{"compound": "tungsten(V) oxide", "space_group": "C2/c, #15", "system": "-1% biaxial strain in the (001) plane", "method": "r²SCAN", "density of states within about 0.4 eV of the Fermi energy [states/eV per atom]": 0.356, "E_strained − E_unstrained [meV per atom]": 2.905, "mean biaxial stress (tension positive) [GPa]": -3.794}
{"compound": "Sr2OTe", "space_group": "P4/nmm, #129", "system": "at 6 GPa", "method": "HSE", "energy at which optical absorption first reaches 10 per micrometre [eV]": 3.900, "reflectance (589 nm) [%]": 15.62, "refractive index at 589 nm": 2.307, "optical extinction coefficient at a wavelength of 589 nm": 0.000, "refractive index at 193 nm": 2.426, "optical extinction coefficient at a wavelength of 193 nm": 1.198}
{"compound": "Pt3Nb", "space_group": "I4/mmm, #139", "system": "+1.2% biaxial strain in the (001) plane", "method": "CHGNet 0.3.0 (machine-learned potential)", "V/N [Å3/atom]": 16.0, "observed": "unstrained Pt3Nb (P21/m): volume = 15.35 Å³/atom (diffraction)"}
{"compound": "Ac2ZnO4", "space_group": "I4/mmm, #139", "system": "+0.5% biaxial strain in the (001) plane", "method": "HSE", "out-of-plane strain ε⊥ for the (001) orientation [%]": -0.410}